Computed values

formula & symmetry & case & method & remark & formation enthalpy [eV atom⁻¹] & lab value \\
\hline
CsSnI3 & Pnma & - & HSE & it relaxed far from the starting structure & -1.0 & - \\
Mo$_4$Y$_2$O$_{15}$ & P2$_1$/c & - & PBE0 & - & -2.5 & - \\
orthorhombic Cs$_2$ZnGe$_3$Te$_8$ & P2$_1$2$_1$2$_1$ & - & RPBE & it relaxed far from the starting structure & -0.5 & - \\
aragonite-type BaCO$_3$ & - & - & PET-MAD (a learned potential that was trained on r2SCAN), at its own relaxed structure and not DFT's & - & -2.5 & formation enthalpy -1218.8 kJ/mol, or -2.5264 eV/atom (witherite, 298.15 K) \\
Na2CdSnS4 & C2 & - & r2SCAN, corrected for spin-orbit coupling & - & -0.9 & - \\
CuRb$_2$Cl$_4$ & Cmce & - & BLYP & - & -1.4 & - \\
VMg$_2$BiO$_6$ & Pnma & - & r2SCAN, corrected for spin-orbit coupling & - & -2.4 & - \\
B2 CoHf & - & - & vdW-DF-cx & - & -0.4 & formation enthalpy -95 kJ/mol (experimental value quoted from Guo and Kleppa) \\
Re2Al & I4/mmm & on the r2SCAN structure & RPA & - & -0.2 & - \\
Al$_2$Os & I4/mmm & - & r²SCAN & - & -0.6 & - \\
Pb$_3$B$_3$O$_{10}$N & Pnma & - & RPBE & it relaxed far from the starting structure & -1.5 & - \\
delta′-LiAl3 & Pm-3m & - & optB88-vdW & - & -0.1 & - \\
GdNO$_5$H$_2$ & P2$_1$ & - & HSE & - & -1.5 & - \\
FeNbSb & F$\bar{4}$3m & - & revPBE & - & -0.3 & - \\
Cs2TeI6 & Fm-3m & - & revPBE & - & -0.8 & - \\
rocksalt EuO & - & - & r²SCAN & - & -3.0 & formation enthalpy -589.9 kJ/mol, or -3.057 eV/atom (cubic, 298 K) \\